According to r2SCAN, V₄Ni₄SnSi₃ in P4̄3m (remark: doubtful) has a magnetic moment of 0.3 μ_B/atom.
According to HSEsol, Mn₃SnC in R3̄m has a magnetic moment of 0.0 μ_B/atom. Experiment gives Mn3SnC (cubic antiperovskite, Pm-3m) a saturation moment per atom of 0.234 μB (powder, 5 K, SQUID magnetization).
According to PBEsol, Co2Cu3Al2 in R3m has a magnetic moment of 0.4 μ_B/atom.
At the PBE+U level, Co₂BiNO₆ in Cmcm shows a magnetic moment of 0.0 μ_B/atom.
According to revPBE, Ba₂CoTaO₆ in P4/mmm has a magnetic moment of 0.3 μ_B/atom.
According to PBE+U, Gd₂Ru₃Ge₅ in Ibam has a magnetic moment of 0.0 μ_B/atom.
According to PBE, CsNaMnH6 in F-43m has a magnetic moment of 0.3 μ_B/atom.
At the PBE level, TiV₂NbO₈ in Cmm2 (applied [001]–[100] shear of +4.5%) shows a magnetic moment of 0.2 μ_B/atom.
According to PBE, Sn₂SbVO₆ in Pmm2 (at the lattice parameters of Sn₂SbNbO₆) has a magnetic moment of 0.1 μ_B/atom.
At the PBEsol level, Co₃Au in Pm3̄m (+3% [111] uniaxial strain) shows a magnetic moment of 1.3 μ_B/atom.
According to PBEsol, CoCu₃Al₃ in R3m (under biaxial strain of -1.2% in the (0001) plane) has a magnetic moment of 0.1 μ_B/atom.
According to r2SCAN, RbMnVF₆ in Imma has a magnetic moment of 0.0 μ_B/atom.